Calculated properties

Crystal, Space group, System, observed, Theory, Remark, Calculated energy band gap [eV]
NaLiCaMgBr6, "R3, rhombohedral", -, -, PBEsol+D3(BJ), -, 4.14
ordered PbS0.5Se0.5, "Fmmm, orthorhombic", "(100) face, 10.6 Å film", "bulk PbS0.5Se0.5 (alloy, Fm-3m): band gap = 0.33 eV (300 K)", BEEF-vdW, doubtful: the gap is so narrow that the bands may be crossed or inverted, 0.13
Ti4C2AsP, P-6m2, "(11-20) surface, 6.3 Å film", -, r2SCAN+SOC, -, 0.00
Y2ZrZn3, P-3m1, "(10-10) surface, 16.8 Å film", -, HISS, -, 0.00
Zn4CdIn3Ga4, "I4mm, tetragonal", -, -, r2SCAN+D3(BJ)-ATM, -, 0.00
gallium(I) chloride, "C2/m, monoclinic", "ultrathin sheet, 1 layer", -, MS0, -, 1.18
ordered Hg0.2Zn0.3Cd0.5S0.4Se0.6, "Cm, monoclinic", -, -, HSE06, -, 1.31
BaPb4S5, "Immm, orthorhombic", -, -, GLLB-SC, -, 2.09
Ta2Mn, "I4/mmm, tetragonal", -, -, r2SCAN, -, 0.00
AuAsTe, "Cm, monoclinic", "(010) face, 4.0 Å film", -, HSE03+SOC, -, 0.00
In4SbSe3, "I4/mmm, tetragonal", "(100) face, 14.7 Å film", -, r2SCAN, -, 0.00
Mg2Zn3S4Se, I-4m2, "(100) surface, 3.9 Å film", -, optPBE-vdW, -, 2.67